DFT results

compound, space group, case, functional, remark, result, experiment
tetragonal VAg6In, "P4/mmm, no. 123", -, DFT-PBEsol, not the ground state, polycrystalline shear wave velocity 1.785 km s⁻¹; Debye temperature (elastic) 232.6 K, -
tetragonal CaAuP, "I-4m2, no. 119", -, PET-OMat-S (machine-learned potential), -, elastic constant C44 23.76 GPa; VRH Poisson's ratio 0.334; longitudinal sound speed in the polycrystalline material 3.820 km s⁻¹; polycrystalline shear wave velocity 1.906 km s⁻¹; Debye temperature (elastic) 228.4 K, -
monoclinic C4H9N7, "P21/m, no. 11", at p = 6 GPa, HSEsol, doubtful, conduction-band effective mass 2.26 m0, -
orthorhombic Y2HfO5, "Cmcm, no. 63", (001) plane strained biaxially by +1.2%, DFT-r2SCAN, -, directionally averaged hole effective mass (harmonic mean) 1.709 m0; ΔE vs. the undeformed cell 4.034 meV/atom; average of the two in-plane principal stresses (tension taken as positive) 3.656 GPa, -
In4SnC2Se, P-6m2, -, optB86b-vdW, -, cell volume per atom 19.3 Å³/atom, -
monoclinic Ti2W3Ni, "C2, no. 5", at p = 4 GPa, AM05, -, mean density of states in a window of roughly ±0.2 eV centred on EF 0.932 states/eV per atom, -
C4H10NO5Re, Pca21, at 2 GPa, r2SCAN+D3(BJ), -, computed VBM–CBM gap 4.11 eV, -
LiNaPb2Cl6, R3, R3 order with 100% unlike pairs, PBE0, -, computed VBM–CBM gap 5.59 eV, -
vacancy-ordered double perovskite rubidium hexabromopalladate, -, -, rev-vdW-DF2, -, cell volume per atom 30.8 Å³/atom, volume 27.94 Å³/atom (diffraction)
triclinic C10H6F6N2O2, "P-1, no. 2", at p = 4 GPa, r2SCAN+D4, -, conduction-band effective mass 1.75 m0, -
cubic CoCuBi, "F-43m, no. 216", -, LDA+SOC, -, net spin moment 0.32 μB/atom, -
monoclinic MnCoPd2Ni2, "P2/m, no. 10", +0.75% strain applied along the [010] axis, DFT-HSE06, doubtful, cell volume per atom 13.7 Å³/atom, -
orthorhombic SrMoO3 (strontium molybdate(IV)), "Imma, no. 74", -0.75% strain applied along the [001] axis, DFT-HSE06, -, "ΔE vs. the undeformed cell 0.451 meV/atom; uniaxial stress (+ tensile, − compressive) -1.577 GPa", -
monoclinic C2H6Cd, "P21/c, no. 14", at p = 2 GPa, SCAN0, -, computed Eg^dir 5.864 eV, -
hexagonal Y2NbCu6, "P6/mmm, no. 191", -, r2SCAN+D3(BJ)-ATM+SOC, -, mean density of states in a window of roughly ±0.2 eV centred on EF 0.615 states/eV per atom, -
monoclinic Cu2HfTe3, "C2/m, no. 12", -3.6% strain applied along the [100] axis, DFT-HSE06, -, longest Te bond length in the first coordination shell 3.043 angstrom; average strain perpendicular to the loading direction 0.759 %, -